Calculated properties

DD-r2SCANH+SOC run on Ag2S4SiZn (Pc), ε_biax = +1.5% in the (010) plane finished: calculated direct band gap = 3.452 eV [expt.: unstrained Ag2S4SiZn (monoclinic, Pc): band gap 3.28 eV (direct)]
DFT (PBEsol) run on La2O6SnSr (R-3) finished: ΔEf = -2.83 eV atom⁻¹
vdW-DF-cx run on BeCdS4Zn2 (Amm2) finished: calculated direct band gap = 1.895 eV
HSE03 run on BaNa2O4Pt (I-4m2) finished: volume per atom = 15.3 Å3/atom
r2SCAN meta-GGA run on Ba3I2Pt2Sr (Pm) finished: volume per atom = 36.3 Å3/atom
HSE06 hybrid DFT run on La2NiPtSi2 (Pc) finished: mean density of states in a window of roughly ±0.4 eV centred on EF = 0.525 states/eV per atom, maximum zone-centre phonon frequency ω_max of the modelled cell = 319.1 1/cm, formation energy referenced to the I41md phases of LaNiSi and LaPtSi = 1.613 meV atom⁻¹
r2SCAN meta-GGA run on AlZn2Zr (P4/mmm) finished: volume per atom = 16.5 Å3/atom
r2SCAN meta-GGA run on GeTiY (P4/nmm) finished: ρ = 5.519 g/cm3, average distance from each atom to its closest neighbor = 2.824 angstrom, a-axis length = 4.058 angstrom, c = 7.654 angstrom, average distance from the Ti site to its 8 nearest neighbors = 2.810 angstrom [expt.: a = 4.049, c = 7.63 Å (diffraction)]